Within PBEsol, Fe3MnB4 (No. 6) is found to have a calculated band gap of 0.00 eV.

Within LDA (VWN), SnHfS4 (No. 164) (at the lattice parameters of HfSnSe4) is found to have a calculated band gap of 0.93 eV.

In experiments on WSe2 (P63/mmc), the band gap is 1.2 eV (n-type). Within HSE06@PBE, 3R-WSe2 (R3m) is found to have a calculated band gap of 1.41 eV.

As measured, Zn2CaSb2 (P-3m1) at ambient pressure has a band gap of 0.26 eV (polycrystal, thermal gap from the Seebeck maximum). Within r2SCAN, Zn2CaSb2 (No. 164) (pressurized to 1.5 GPa) is found to have a calculated band gap of 0.17 eV.

Within r2SCAN+rVV10, TaPt2Te6 (C2/m) is found to have a calculated band gap of 0.00 eV.

Measurements on La2O3 (P-3m1) find a band gap of 5.5 eV (optical edge). lanthanum sesquioxide (No. 191) was studied in LDA, where its calculated band gap equals 1.32 eV.

Measurements on BiOCl (tetragonal, P4/nmm) at ambient pressure find a band gap of 3.2 eV. matlockite-type bismuth(III) oxychloride (pressurized to 6 GPa) was studied in HSE06@PBE, where its calculated band gap equals 3.79 eV.

Bi2TlRbO4 (No. 5) (under uniaxial strain of +1% in the [100] direction) was studied in HSE06@PBE, where its calculated band gap equals 3.09 eV.